{"formula": "CdZn3O4", "sg": "P21, #4", "xc": "HSE06", "computed direct band gap [eV]": 2.00, "computed band gap with SOC [eV]": 1.99, "expt.": "CdZn3O4 (alloy, P63mc): band gap = 2.46 eV (film, near-band-edge luminescence)"}
{"formula": "Ni4O2(OH)3F", "sg": "P2/m, #10", "xc": "r²SCAN+U", "computed direct band gap [eV]": 3.08}